Simulation summary

DFT (LDA) run on IrTaO₄ in I4₁md finished: V/N = 11.0 Å^3/atom
DFT-PBEsol run on SrPbAlNbO₆ in F4̄3m finished: V/N = 11.8 Å^3/atom
PET-OMat-S (machine-learned potential) run on Al4AsSb3 in P3m1 finished: V/N = 28.5 Å^3/atom
PET-OMat-S (machine-learned potential) run on Mg4ZnCd3In4 in P-43m finished: V/N = 25.0 Å^3/atom
r2SCAN+rVV10 run on Sb₄Te₄SeS in P2/m finished: V/N = 30.5 Å^3/atom
rev-vdW-DF2 run on BSF in P2₁/m finished: V/N = 14.8 Å^3/atom
DFT-r2SCAN run on ordered InP₀.₅Sb₀.₅ in R3m finished: V/N = 30.3 Å^3/atom
AM05 run on ordered Cd₀.₂₅Hg₀.₇₅S in P4̄3m finished: V/N = 25.8 Å^3/atom
SevenNet-0 (machine-learned potential) run on AlCu in P6/mmm, -2.4% uniaxial strain along [1-100] finished: V/N = 15.4 Å^3/atom [measured: unstrained AlCu (C2/m): volume = 14.03 Å³/atom (diffraction)]
DFT-PBEsol run on Mg₃Ga₂O₆ in R3m, biaxially strained by -0.8% in the (0001) plane finished: V/N = 11.0 Å^3/atom
DFT-PBEsol run on TeSeO₄ in Ima2 finished: V/N = 15.5 Å^3/atom [measured: TeSeO4 (P1): volume = 15.14 Å³/atom (diffraction)]
DFT-PBEsol run on Zn₂CdSe₂Te in Cmc2₁ finished: V/N = 25.8 Å^3/atom
DFT-r2SCAN run on ZrAl3-type Pd₃In in I4/mmm, under uniaxial strain of +1% in the [001] direction finished: V/N = 16.0 Å^3/atom
DFT (LDA) run on CdI2-type VTe₂, biaxially strained by -1.5% in the (0001) plane (remark: doubtful) finished: V/N = 23.6 Å^3/atom [measured: unstrained VTe2 (C2/m): volume = 24.47 Å³/atom (diffraction)]
DFT-PBEsol run on Mg₃Cd₅S₅Te₃ in P3m1 finished: V/N = 27.3 Å^3/atom
DFT-PBEsol run on SiO₂ in Pna2₁ finished: V/N = 15.1 Å^3/atom [measured: SiO2 (P3221): volume = 12.55 Å³/atom (diffraction)]
DFT-r2SCAN run on rutile MoO₂ in P4₂/mnm finished: V/N = 11.4 Å^3/atom [measured: volume = 11.02 Å³/atom (diffraction)]
HISS run on MoNb2Si2 in P4/mbm finished: V/N = 15.0 Å^3/atom
rVV10 run on PtCl2Br2 in P2/m finished: V/N = 24.7 Å^3/atom
WC run on CdHfN2 in R-3m, -0.8% biaxial strain in the (0001) plane finished: V/N = 12.5 Å^3/atom
PET-MAD-S 1.6 (machine-learned potential) run on Ca₂YZn₃ in P4/mmm finished: V/N = 23.8 Å^3/atom
DFT-r2SCAN run on AgIn₅ in P6̄2m finished: V/N = 24.6 Å^3/atom
r2SCAN+D3(BJ) run on Ga₃TeSe₂ in Cm, biaxially strained by -1% in the (001) plane finished: V/N = 26.2 Å^3/atom
SevenNet-l3i5 (machine-learned potential) run on CrMo2Pd6Zn3 in Cmmm (remark: not the ground state; doubtful: it relaxed to a cell whose proportions differ from the given one's by over 8%) finished: V/N = 14.9 Å^3/atom